DFT results

Within r2SCAN, Lu4B2O9 [P21/c] is found to have a magnetic moment of 0.00 μ_B/atom.
LiBi4Br5 [Cm] was studied in HSEsol, where its magnetic moment equals 0.00 μ_B/atom.
Within r2SCAN+rVV10, MgSO3·5H2O [P1] is found to have a magnetic moment of 0.00 μ_B/atom.
LaPt4Si [P6/mmm] was studied in r2SCAN, where its magnetic moment equals 0.00 μ_B/atom.
Li2RuO4 [Pc] was studied in r2SCAN, where its magnetic moment equals 0.00 μ_B/atom.
Within PBE, KSnSb [P6_3mc] is found to have a magnetic moment of 0.00 μ_B/atom.
Co2TeO6 [P312] was studied in r2SCAN+rVV10 (remark: the magnetic order is undecided), where its magnetic moment equals 0.44 μ_B/atom.
Within r2SCAN+D4, SiTeS [P2_1/c] is found to have a magnetic moment of 0.00 μ_B/atom.
Experimentally, TiBe1.5Cu0.5 (alloy, Fd-3m) has a saturation moment per atom of 0.08 μB (from spontaneous magnetization). Ti2CuBe3 [R-3m] was studied in r2SCAN, where its magnetic moment equals 0.39 μ_B/atom.
As measured, MnNiSi (Pnma) has a net moment of 0.873 μB/atom. Within PBE, MnNiSi [F-43m] is found to have a magnetic moment of 1.00 μ_B/atom.
GaAl2P3 [P3m1] was studied in r2SCANh, where its magnetic moment equals 0.00 μ_B/atom.
KLi6AsS2 [R-3m] was studied in r2SCAN, where its magnetic moment equals 0.00 μ_B/atom.